{"formula": "ordered W0.5Mo0.5S2", "sg": "Cm", "case": "2D sheet, 1-layer", "xc": "PET-OMAD-S (machine-learned potential)", "remark": "doubtful: it includes the strain energy of another functional's geometry", "formation energy [eV atom⁻¹]": -0.9}
{"formula": "TiCrP", "sg": "P-62m", "xc": "DFT (r2SCAN)", "remark": "doubtful: it includes the strain energy of another functional's geometry", "formation energy [eV atom⁻¹]": -0.9}
{"formula": "Hf3Sb2S3", "sg": "P-62m", "xc": "LAK", "remark": "doubtful: it includes the strain energy of another functional's geometry", "formation energy [eV atom⁻¹]": -1.0}
{"formula": "SnMoS4", "sg": "C2/m", "case": "sheet, 1 layer", "xc": "PBE+D3(BJ)", "formation energy [eV atom⁻¹]": -0.3}
{"formula": "AlSi2TaO8", "sg": "I-4m2", "xc": "DFT (PBE)", "remark": "doubtful: it includes the strain energy of another functional's geometry", "formation energy [eV atom⁻¹]": -2.7}
{"formula": "Ag3AsO4", "sg": "P-43n", "xc": "MACE-MPA-0 (machine-learned potential)", "formation energy [eV atom⁻¹]": -0.8, "observed": "formation enthalpy -634 kJ/mol (at 298 K)"}
{"formula": "HgZn2SeTe2", "sg": "P3m1", "xc": "PET-MAD-S 1.6 (machine-learned potential)", "formation energy [eV atom⁻¹]": -0.5}
{"formula": "InTe", "sg": "P63/mmc", "case": "sheet, 1 layer", "xc": "PBE+D3(BJ)", "formation energy [eV atom⁻¹]": -0.2}
{"formula": "MnP-type PdGe", "sg": "Pnma", "xc": "DFT (r2SCAN)", "remark": "doubtful: it includes the strain energy of another functional's geometry", "formation energy [eV atom⁻¹]": -0.4}
{"formula": "Pb3Sn3S3TeSe2", "sg": "Cm", "xc": "PBE+SOC", "remark": "doubtful: it includes the strain energy of another functional's geometry", "formation energy [eV atom⁻¹]": -0.4}
{"formula": "CeCu2SiGe", "sg": "I4mm", "xc": "DFT (PBE)", "formation energy [eV atom⁻¹]": -0.5}
{"formula": "ordered Sn0.5Ge0.25Si0.25", "sg": "Cm", "xc": "DFT (PBEsol)", "formation energy [eV atom⁻¹]": 0.1}
{"formula": "Cd2HgZn3Se3Te3", "sg": "P31m", "xc": "PET-OMAD-S+D3(BJ) (machine-learned potential)", "formation energy [eV atom⁻¹]": -0.3}
{"formula": "AgAlCl4", "sg": "C2/m", "xc": "PBE+D3(BJ)", "formation energy [eV atom⁻¹]": -1.2}
{"formula": "Cu2Sb-type MnAlGe", "sg": "P4/nmm", "xc": "PET-OMat-S (machine-learned potential)", "formation energy [eV atom⁻¹]": -0.2}
{"formula": "Cd4MgZn3Te8", "sg": "I-4m2", "xc": "PET-OMAD-S+D3(BJ) (machine-learned potential)", "formation energy [eV atom⁻¹]": -0.3}
{"formula": "SnGe2N4", "sg": "P21/m", "xc": "DFT (r2SCAN)", "formation energy [eV atom⁻¹]": 0.0}
{"formula": "WRuO4", "sg": "P-421m", "xc": "RPBE", "remark": "doubtful: it includes the strain energy of another functional's geometry", "formation energy [eV atom⁻¹]": -1.4}
{"formula": "Fe6ZnHgC2", "sg": "Fm-3m", "xc": "MACE-MPA-0 (machine-learned potential)", "formation energy [eV atom⁻¹]": 0.1}
{"formula": "TaMoTe3Se", "case": "sheet", "xc": "DFT (r2SCAN)", "formation energy [eV atom⁻¹]": -0.4}
{"formula": "PtSnS", "sg": "P213", "xc": "LAK", "remark": "doubtful: it includes the strain energy of another functional's geometry", "formation energy [eV atom⁻¹]": -0.6}
{"formula": "ordered Ta0.5Nb0.5N", "sg": "C2", "xc": "LAK", "remark": "doubtful: it includes the strain energy of another functional's geometry", "formation energy [eV atom⁻¹]": -1.2}
{"formula": "ZnGeN2", "sg": "R3m", "xc": "DFT (PBE)", "remark": "doubtful: it includes the strain energy of another functional's geometry", "formation energy [eV atom⁻¹]": 0.0}
{"formula": "ordered Ga1.5Al0.5O3", "sg": "R3", "xc": "DFT (PBE)", "remark": "doubtful: it includes the strain energy of another functional's geometry", "formation energy [eV atom⁻¹]": -2.1}